Computed values

Formula, Space group, System, Theory, Remark, Highest Γ-point phonon frequency [cm^-1], expt.
Sr2ZrPbO6, C2/m, -, SevenNet-0 (machine-learned potential), without LO-TO splitting, 681, -
trigonal Hg2SSe, P3m1, under biaxial strain of -0.75% in the (0001) plane, PET-OMat-S (machine-learned potential), without LO-TO splitting, 226, -
orthorhombic GaAlNP, Pmc2_1, -, PET-OMat-S (machine-learned potential), without LO-TO splitting, 543, -
HfSTe, -, sheet, DFT (PBEsol), without LO-TO splitting, 295, -
cubic perovskite BaMoO3, Pm-3m, under biaxial strain of +1% in the (110) plane, DFT (PBEsol), without LO-TO splitting, 557, -
tetragonal RbPbI2Br, P4/mmm, under an applied pressure of 2 GPa, PET-OMAD-S (machine-learned potential), without LO-TO splitting, 141, -
orthorhombic WMo, Cmmm, -, PET-OMat-S (machine-learned potential), without LO-TO splitting, 240, -
Sn5Si3, P3m1, -, GFN1-xTB (tight binding), without LO-TO splitting, 351, -
tetragonal ZrSiS, P4/nmm, under biaxial strain of +1.2% in the (001) plane, DFT (PBEsol), without LO-TO splitting, 348, "unstrained ZrSiS (tetragonal PbFCl-type, P4/nmm): highest zone-centre phonon = 347 cm⁻¹ (single crystal, 300 K, Raman spectroscopy)"
trigonal RuNiBi2, P-3m1, -, MACE-MPA-0 (machine-learned potential), without LO-TO splitting, 154, -
Bi2Se2Te, -, sheet, r2SCAN meta-GGA, without LO-TO splitting, 172, -
rocksalt HfN, -, -, DFT (PBEsol), without LO-TO splitting, 511, -
rocksalt NiO, -, -, DFT (PBEsol), not the ground state; doubtful; without LO-TO splitting, 337, "highest zone-centre phonon = 399 cm⁻¹ (at room temperature, by infrared reflectivity, on a single crystal)"
hexagonal SrTiGa4, P6/mmm, -, PET-OMat-S (machine-learned potential), without LO-TO splitting, 252, -
trigonal CdZn3S4, P3m1, -, MACE-MPA-0 (machine-learned potential), without LO-TO splitting, 318, -
trigonal Mg2ZnO3, P-3m1, under biaxial strain of +1% in the (0001) plane, DFT-LDA, without LO-TO splitting, 623, -